[PET-MAD-S 1.6+D3(BJ) (machine-learned potential)] wurtzite InN (space group P63mc): elastic constant C44 = 48.25 GPa, Poisson's ratio (Hill average) = 0.332, Vickers hardness (empirical estimate) = 8.178 GPa, longitudinal speed of sound in a polycrystal = 5.564 km/s, transverse speed of sound in a polycrystal = 2.793 km/s, elastic Debye temperature = 374.8 K [measured: Vickers hardness = 11.2 GPa, Debye temperature = 660 K (wurtzite, calorimetric, calorimetry); InN (P63mc): C44 = 55 GPa (film, grazing-incidence inelastic x-ray scattering)]